Ni3TeO6 (R3): theory against experiment

Néel temperature
- calculated, r2SCAN+U: 33 K
- measured: 52 K (roughly, by magnetometry, on a single crystal)

Lattice constant c
- calculated, r2SCAN+rVV10: 13.7 Å
- calculated, DFT-PBEsol: 13.74 Å
- calculated, DFT (LDA): 13.57 Å
- calculated, rev-vdW-DF2: 13.83 Å
- calculated, BLYP: 14.15 Å
- calculated, r2SCAN0: 13.71 Å
- calculated, vdW-DF-cx: 13.76 Å
- calculated, r2SCAN+U: 13.8 Å
- calculated, DFT-PBE: 13.96 Å
- calculated, PBE+U: 13.94 Å
- calculated, PBE0: 13.79 Å
- calculated, DFT-HSE06: 13.8 Å
- calculated, RPBE: 14.14 Å
- calculated, DFT-r2SCAN: 13.77 Å
- measured: 13.762 Å (295 K, X-ray powder diffraction)

Band gap
- calculated, DFT-PBEsol: 0.22 eV
- calculated, r2SCAN+D4: 1.74 eV
- calculated, DFT (LDA): 0.00 eV
- calculated, DFT-HSE06: 3.37 eV
- calculated, PBEsol with its own U and V, on the r2SCAN+U structure: 2.15 eV
- calculated, DFT-PBE: 0.35 eV
- calculated, DFT-r2SCAN: 1.71 eV
- calculated, MS2: 1.28 eV
- calculated, optB88-vdW: 0.28 eV
- calculated, PBE0: 3.14 eV
- calculated, G₀W₀@r2SCAN, on the r2SCAN+U structure: 2.74 eV
- calculated, optB86b-vdW: 0.24 eV
- calculated, G₀W₀@HSE06, on the r2SCAN+U structure: 4.01 eV
- calculated, revTPSS: 0.68 eV
- measured: 2.6 eV (optical gap, roughly, the onset of strong interband transitions, at 4.2 and 300 K, from optical transmittance, on a single crystal)

Static dielectric constant
- calculated, r2SCAN+U and HSE06: 9.45
- measured: 11 (radio-frequency dielectric measurement)

Lattice constant a
- calculated, r2SCAN+D3: 5.089 Å
- calculated, r2SCAN+D4: 5.089 Å
- calculated, B3LYP: 5.156 Å
- calculated, DFT-PBE: 5.143 Å
- calculated, PBE0: 5.103 Å
- calculated, optB88-vdW: 5.136 Å
- calculated, DFT-r2SCAN: 5.097 Å
- calculated, DFT-PBEsol: 5.068 Å
- calculated, DFT-HSE06: 5.104 Å
- calculated, r2SCAN+U: 5.117 Å
- calculated, DFT (LDA): 5.009 Å
- calculated, PBE+U: 5.166 Å
- calculated, r2SCAN0: 5.077 Å
- calculated, vdW-DF3-opt2: 5.111 Å
- measured: 5.106 Å (295 K, X-ray powder diffraction)

Highest zone-center phonon (calculated without LO-TO splitting)
- calculated, r2SCAN+U: 678 cm⁻¹
- measured: 693 cm⁻¹ (single crystal, 4 K, polarized Raman)